compound & space group & case & theory & volume [Å³/atom] & experiment \\
\hline
B2 MgAu & Pm-3m & - & PBEsol & 17 & volume = 17.48 Å³/atom (diffraction) \\
BSb & F-43m & - & PBE & 18 & - \\
AlB5N6 & R32 & ε_[11-20] = +1.6%, uniaxial & PBE+D3(BJ) & 10 & - \\
Tl2SiF6 & Fm-3m & - & r2SCAN & 17 & - \\
ordered Ge0.2Si0.8C & I-4 & ε_[110] = -3%, uniaxial & LDA & 10 & - \\
Ta3VW2N6 & Pmm2 & (001)-plane biaxial strain: +3% & PET-OMAD-S (machine-learned potential) & 11 & - \\
B4As3Sb & Cm & (001)-plane biaxial strain: -2% & GFN1-xTB (tight binding) & 13 & - \\
CdTe & - & ε_[110] = +1.2%, uniaxial & PBE & 36 & unstrained CdTe (F-43m): volume = 34.01 Å³/atom (diffraction) \\
ordered AlSe0.5S0.5 & P-6m2 & - & SevenNet-0+D3(BJ) (machine-learned potential) & 23 & - \\
Ta & Pm-3n & - & r2SCAN & 19 & Ta (P-421m): volume = 18.34 Å³/atom (diffraction) \\
Li5CoF8 & R-3m & - & PBE+U & 10 & - \\
La2TiScO6 & P4/mmm & - & PBEsol & 12 & - \\
TaWAl & P-6m2 & - & PET-OMat-S (machine-learned potential) & 17 & - \\
W2MoS4Se2 & P3m1 & -2% uniaxial strain along [0001] & PET-OMat-S+D3(BJ) (machine-learned potential) & 18 & - \\
WS2 & P63/mmc & (0001)-plane biaxial strain: -1.5% & PBE+D3(BJ) & 17 & unstrained WS2 (P63/mmc): volume = 17.68 Å³/atom (diffraction) \\
HfVO4 & Cmmm & ε_[001] = +1.5%, uniaxial & PBE & 11 & - \\